According to DFT (PBEsol), neutral v_In (site 1 of 3) in Sc₂RhIn₈ (#123) (33-atom simulation cell) has a DOS within ~0.4 eV of EF of 0.393 states/eV per atom.
At the r2SCAN meta-GGA level, neutral Sb_In (next to 3 As, 2 In and 1 Sb) in In₃AsSb₂ (#1) (36-atom simulation cell, with respect to the elemental phases) (remark: doubtful: it includes the strain energy of another functional's geometry) shows a defect formation enthalpy ΔHf of 0.47 eV.
According to HSE06 hybrid DFT, La4H3F9 (Cm) has a ρ of 5.581 g/cm³, an average nearest-neighbour interatomic distance of 2.407 Å, an a of 16.31 Å, a length of lattice vector b of 4.066 Å, a lattice parameter c of 7.307 Å and a β (conventional cell) of 116.4 degrees.
According to TM, a (010) slab of CsAuS (#63) (slab thickness = 8.4 Å) has an ionization potential of 3.95 eV.
According to HISS, a (100) slab of Cu₂MnSiS₄ (#121) (slab thickness = 5.3 Å) (remark: doubtful: it includes the strain energy of another functional's geometry) has a surface energy of 0.61 J m⁻².
At the r2SCAN meta-GGA level, a neutral Cu interstitial in BaGeOsO6 (P312) (27-atom cell) shows a total spin moment per cell of 5.002 μB.
At the HSE06 hybrid DFT level, a (110) film of Ca5PdAu4 (about 8 Å thick, with Cu for the outermost Au) shows a DOS within ~0.2 eV of EF of 0.457 states/eV per atom.
At the r²SCAN+SOC level, a (100) slab of Sr₈Ag (#139) (slab thickness = 6.8 Å) (remark: doubtful: it includes the strain energy of another functional's geometry) shows a surface energy of 0.33 J m⁻².
At the r2SCAN meta-GGA level, ZrNbN₂ (#186) shows a DOS within ~0.4 eV of EF of 0.365 states/eV per atom.
According to r²SCAN+D3(BJ), AgAlSiTe4 (I-4) (remark: doubtful) has a direction-averaged hole mass mh (harmonic mean) of 0.340 m_e.
According to HISS, neutral S_Hf (site 1 of 2) in Hf₂TaS₃Se₃ (#156) (36-atom simulation cell) has a DOS within ~0.4 eV of EF of 0.186 states/eV per atom.
According to MS-B86bl, neutral v_Se in Ba₂CdSe₂F₂ (#115) (28-atom simulation cell) has a calculated largest energy gap near the Fermi level of 0.983 eV and a calculated energy gap between occupied and unoccupied states of 0.983 eV.
At the optB86b-vdW+U level, I_Se (site 3 of 4) in MgZn₇S₄Se₄ (#156) (dopant: I, 25%) (remark: doubtful: the moment doesn't fit the electron count, so bands are partly filled on this k-mesh) shows a total spin moment per cell of 0.755 μB and a max. atomic spin moment ms of 0.195 μB.
At the DFT (PBEsol) level, Ba₂TbNbO₆ (#87) shows an atomic volume of 14.9 Å³/atom. When Ba2TbNbO6 (I4/m) is measured, the volume is 15.19 Å³/atom (diffraction).
According to HSE06 hybrid DFT, Rh_Nb in cubic BaNbO₃ (1/7 substitution) has a DOS within ~0.4 eV of EF of 0.154 states/eV per atom.
According to DFT (PBEsol), MgCoO₃ (#148) has a heat of formation of -1.69 eV per atom.